First-principles data

BiMg2O2(PO4) in Cmcm | r²SCAN+rVV10 | K$_0$: 102 GPa
rhodium platinum cadmium hydride (RhPtCd$_2$H$_2$) in P4/mmm, no. 123 | DFT (r2SCAN) | K$_0$: 137 GPa
CuKSb$_2$Se$_4$ in Cmcm, no. 63 | r²SCAN+rVV10 | K$_0$: 43 GPa
Li$_2$VSiO$_5$ (lithium vanadyl silicate) in P4/nmm, no. 129 | DFT (r2SCAN) | K$_0$: 114 GPa; vs lab value: bulk modulus = 99 GPa (single crystal, 295 K, high-pressure single-crystal XRD to 8.5 GPa)
AgO (silver monoxide) in Pm$\bar{3}$m, no. 221 | DFT-PBE | K$_0$: 115 GPa
intermetallic YMg$_2$Ag$_3$ in P$\bar{3}$m1, no. 164 | DFT (r2SCAN) | K$_0$: 69 GPa
sodium beryllium arsenide (NaBeAs) in P$\bar{6}$m2, no. 187 | r²SCAN+rVV10 | K$_0$: 49 GPa
intermetallic Lu$_2$MgGa$_2$ in P4/mbm, no. 127 | DFT (r2SCAN) | K$_0$: 72 GPa